First-principles data

| compound | symmetry | system | method | remark | result | experiment |
|---|---|---|---|---|---|---|
| rhombohedral uranium difluoride dioxide | R-3m | sheet, 4-layer stack | r²SCAN+D3(BJ) | - | ionization energy 9.13 eV | - |
| Ta2AlC MAX phase | P6_3/mmc | (10-10) surface, slab thickness = 13.3 Å | BEEF-vdW | doubtful: it includes the strain energy of another functional's geometry | surface energy 3.11 J/m2 | - |
| rhombohedral Ga4AlN2As3 | R3m | - | PET-OMAD-S (machine-learned potential) | - | formation energy -0.22 eV/atom | - |
| orthorhombic Ba3SnCl2 | Immm | (001) surface, slab thickness = 13.7 Å | DFT (LDA) | - | surface energy 0.36 J/m2 | - |
| cubic Sc6In2N | Fm-3m | point defect Kr_i^0, supercell size: 36 atoms | AM05 | - | density of states within about 0.4 eV of the Fermi level 0.824 states/eV per atom | - |
| monoclinic stannous selenide | P2_1/m | sheet, 4-layer stack | HISS | doubtful: the cells may differ in a second way, such as a distortion that only some of them made, so their differences needn't come from the stated change | theoretical smallest direct gap 1.405 eV; hole mass (harmonic mean over directions) 0.155 m_e | bulk SnSe (orthorhombic (GeS-type, Pnma)): smallest direct gap 1.07 eV (single crystal, 20 K, photoreflectance) |
| tetragonal Ti5Ru4Pd | P4/mmm | (110) surface, slab thickness = 8.7 Å | DFT-PBEsol | - | surface energy 2.44 J/m2 | - |
| monoclinic Ca4AuAgN2 | Pm | point defect V_Ag^0, supercell size: 32 atoms | DFT-r2SCAN | doubtful: the moment doesn't fit the electron count, so bands are partly filled on this k-mesh | theoretical gap between filled and empty levels 0.000 eV | - |
| monoclinic GaAl5P3As3 | Pm | point defect V_As^0 (site 1 of 3), supercell size: 24 atoms | mTASK | - | largest spin moment on one atom 0.120 μB | - |
| tetragonal ScZrZn2 | P4/mmm | point defect Sc_Zn^0, supercell size: 32 atoms, reference: pure elements | DFT-PBEsol | - | formation energy 1.51 eV | - |
| tetragonal Ti4N5 | I4/m | (100) surface, slab thickness = 9.9 Å | DFT-PBEsol | - | surface energy 1.62 J/m2 | - |
| monoclinic Mg2VI6 | C2/m | sheet, 1 ML | HSE12 | - | electron affinity 2.33 eV | - |
| rhombohedral LiNi2IO6 | R3 | point defect V_Ni^0 (site 1 of 2), supercell size: 40 atoms | PBEsol+DMFT | - | largest lasting moment of a d shell in the paramagnet 1.868 μB; largest instantaneous moment of a d shell 1.911 μB | - |
| orthorhombic Pt3Ge2 | Cmcm | - | DFT (LDA) | - | density of states within about 0.4 eV of the Fermi level 0.401 states/eV per atom | - |
| chalcopyrite copper thiogallate | I-42d | point defect Sb_S, substitution level 1/16 | DFT-r2SCAN | doubtful | net spin moment of the cell 0.111 μB; largest spin moment on one atom 0.025 μB | - |
| monoclinic Hf5S6Se4 | C2/m | sheet, 1 ML | optB88-vdW | - | ionization energy 6.28 eV | - |